Simulation summary

When Sc dopant on the interfacial Ni site of the NiGe(101)/Ge(111) contact (sheet concentration of 0.9×10¹⁴ atoms/cm²) is calculated with r2SCAN (remark: another sort of site lies lower; a nearly equal site gives another shift; the Fermi level reaches a band edge; an idealized interface; this method failed its lab check), the change in electron barrier height upon doping is -0.03 eV.
We ran r²SCAN with HSE06 band edges on the N_O defect in orthorhombic scandium orthoniobate (space group Pnc2) (Wyckoff position 4c at (0.34, 0.74, 0.57)) (remark: further charges may be stable) and found that its charge-state transition level (3+/-) referenced to the VBM is 1.88 eV and its charge-state transition level (3+/-) under the CBM is 3.04 eV.
We ran r²SCAN + spin-orbit coupling on Ba2GeAs2 (space group P21/c) (remark: The undoped crystal's own electrons and holes change the coefficient by 10 μV/K or more up to 10¹⁸ per cm³ at 600 K and up to 10¹⁹ at 900 K, and the second set's often at heavier doping and lower temperature too. Those values, of which some even have their sign reversed, hang on the gap, and on giving electrons and holes the same relaxation time. r2SCAN usually makes a gap too narrow. HSE06 gives these bands a gap of 0.91 eV) and found that its intrinsic conductivity normalised by the scattering time τ along the axis of highest σ at 300 K is 9e-06 ×10¹⁸ per Ω m s and its second-largest principal value of intrinsic σ/τ at 300 K is 4.3e-06 ×10¹⁸ per Ω m s.
We ran r²SCAN + spin-orbit coupling on tetragonal Ta-Ni-Ir-Al compound TaNiIrAl (space group I-4m2) and found that its MAE per unit volume is 1.26 MJ/m³, its MAE is 0.45 meV per magnetic atom, its anisotropy field is 15 T, its hardness parameter κ is 6.03 and its theoretical maximum energy product is 9 kJ/m³.
When triclinic Na6OsO6(O2) (space group P-1) is calculated with r2SCAN, the mean Bader atomic volume of sodium is 8.2 Å3, the mean Bader atomic volume of osmium is 9.0 Å3 and the mean Bader atomic volume of oxygen is 15.8 Å3.
We ran r²SCAN+rVV10 on monoclinic ordered AgInTe1.5S0.5 (space group C2) and found that its √⟨u²⟩ per Cartesian component for Ag at 0 K is 0.056 Å, its √⟨u²⟩ per Cartesian component for In at 0 K is 0.045 Å, its √⟨u²⟩ per Cartesian component for Te at 0 K is 0.043 Å and its √⟨u²⟩ per Cartesian component for S at 0 K is 0.055 Å.
When Pm-3m ScF3(110)/P4_12_12 SiO2(100) is calculated with r²SCAN+rVV10, the minimum interfacial distance is 1.62 Å.
When trigonal lanthanum mercury technetium oxide LaHgTc2O8 (space group P-3m1) is calculated with r²SCAN+rVV10, the mercury electric field gradient (Vzz) is 1.95 ×10²¹ V/m² and the Hg-site field-gradient asymmetry parameter is 0.00.
We ran r2SCAN on triclinic ordered SrZr0.75Ti0.25O3 (space group P-1) (for T = 300 K) and found that its κL along a in a single 100 nm grain is 2.0 W m-1 K-1, its lattice thermal conductivity κL of an individual 100 nm crystallite along the b axis is 1.9 W m-1 K-1 and its κL along c in a single 100 nm grain is 2.0 W m-1 K-1.
We ran r2SCAN on tetragonal Sr-Au-In compound Sr4AuIn3 (space group P4/mmm) and found that its gold electric field gradient (Vzz) is -4.69 ×10²¹ V/m², its Au-site field-gradient asymmetry parameter is 0.00, its Au quadrupolar coupling magnitude is 62.1 MHz and its highest nuclear quadrupole resonance frequency of gold is 31.0 MHz.
When n-type carriers in monoclinic Ge3TeSe2 (space group P2_1/m) is calculated with HSE06 + spin-orbit coupling, the max. power factor/τ (Seebeck magnitude ≥ 100 μV/K, T = 600 K) is 34 ×10¹⁰ W/(m K² s).
When tetragonal zirconium iridium zinc germanide ZrIr4Zn2Ge (space group P4/mmm) is calculated with r2SCAN, the iridium electric field gradient (Vzz) is 10.6 ×10²¹ V/m² and the Ir-site field-gradient asymmetry parameter is 0.41.
When the Nb_Ti defect in Ruddlesden–Popper Nd2Ti2O5S2 (at the chemical potential limit most favorable to the defect) is calculated with r²SCAN with HSE06 band edges (remark: further charges may be stable), the defect formation energy at the valence band maximum (q = +1) is -1.52 eV and the defect formation energy at the valence band maximum (q = 0) is 0.51 eV.
When SrAgSeF (space group P4/nmm) is calculated with HSE06 + spin-orbit coupling, the ni(900 K) is 2.6e+14 cm^-3.
We ran r2SCAN on triclinic Mn-Pd-Pt compound Mn2Pd5Pt2 (space group P-1) and found that its platinum electric field gradient (Vzz) is -3.06 ×10²¹ V/m² and its Pt-site field-gradient asymmetry parameter is 0.41.
We ran r²SCAN + spin-orbit coupling on orthorhombic Mn-Zn-Ga compound MnZn6Ga (space group Amm2) and found that its MAE per unit volume is 0.010 MJ/m³ and its MAE is 0.0074 meV per magnetic atom.
We ran r2SCAN on the 193Ir nuclear gamma resonance (NGR) spectrum of rhombohedral Y-Ir-Al compound Y2Ir3Al (space group R-3m) and found that its Ir Mössbauer ΔEQ is 5.29 mm/s, its iridium electric field gradient (Vzz) is 29.9 ×10²¹ V/m² and its Ir-site field-gradient asymmetry parameter is 0.98.
We ran r²SCAN shifted to the HSE06 gap on trigonal thallium copper technetium fluoride TlCuTcF6 (space group P312) and found that its optical absorption coefficient for vertical transitions at a wavelength of 589 nm is 37 per μm.
We ran r2SCAN on hexagonal La-Pt-Cu compound LaPtCu4 (space group P-6m2) and found that its platinum electric field gradient (Vzz) is -14.9 ×10²¹ V/m² and its Pt-site field-gradient asymmetry parameter is 0.00.
When Ba2PdPt2 (space group Immm) is calculated with r2SCAN, the platinum electric field gradient (Vzz) is 31.4 ×10²¹ V/m² and the Pt-site field-gradient asymmetry parameter is 0.88.
We ran r2SCAN on the 197Au nuclear gamma resonance (NGR) spectrum of monoclinic La-Au-Ga compound La3AuGa3 (space group C2/m) and found that its Au Mössbauer ΔEQ is 3.46 mm/s, its gold electric field gradient (Vzz) is 32.1 ×10²¹ V/m² and its Au-site field-gradient asymmetry parameter is 0.29.
We ran r²SCAN+rVV10 on La6IrBr10 (space group P-1) and found that its effective hole mass along a direction tilted 10° from the c axis is 1.1 mₑ, its mh* (14° from a) is 2.4 mₑ and its hole effective mass at 16° from the normal to the ac plane is 5.1 mₑ.
We ran r2SCAN on Mg2SeS (space group P3m1) (remark: signs depend on the cell's orientation) and found that its nonlinear optical coefficient d33 is -0.34 pm/V.
We ran evGW0 on defect pyrochlore silver metaantimonate (based on the r2SCAN crystal structure) and found that its calculated minimum direct band gap is 3.09 eV. Experimentally, it has an optical gap of 2.3 eV (at room temperature, by spectroscopic ellipsometry, on a polished pressed pellet).